Computed values

formula; space group; case; measured; functional; remark; cell volume per atom [Å³ per atom]
Bi4Te3; R-3m; -; -; r2SCAN+D3(BJ); -; 35.0
Sc6In3PN2; C2/m; -; -; r2SCAN+D3(BJ); -; 18.3
Sc4Sb3Se; Pm-3m; -; -; DFT (PBEsol); -; 23.4
SrHfO3; Cmcm; -; -; DFT (r2SCAN); -; 13.5
LiBa2NbO6; Fm-3m; -; -; WC; -; 13.7
Y4Te3Se2S2; C2; -; -; DFT (LDA); -; 26.9
alpha-PbO2-type SiO2; -; -; SiO2 (P3221): volume = 12.56 Å³/atom (298 K, diffraction); DFT (r2SCAN); -; 7.7
Ba2CoGa; R3m; -; -; r2SCAN+rVV10; -; 34.5
Cd3HgSe4; P3m1; -; -; DFT (r2SCAN); -; 29.0
Fe2RuCd3; P4/mmm; -; -; HSEsol; doubtful: the cell isn't fully relaxed; 16.3
Tl3TeBr; C2/m; +1.5% biaxial strain parallel to (100); -; DFT (r2SCAN); -; 37.3
Ta2Pd; P4/nmm; -; -; hybrid DFT (HSE06); -; 16.9